Cl1 I1 N2 Zr2 (C2/m); r²SCAN+rVV10; magnetic moment: 0.00 μ_B/atom
Tl2MoO4 (Fd-3m); r2SCAN; V/N: 19.0 Å3/atom [experiment: Tl2MoO4 (P-3m1): volume 19.68 Å³/atom (350 K, diffraction)]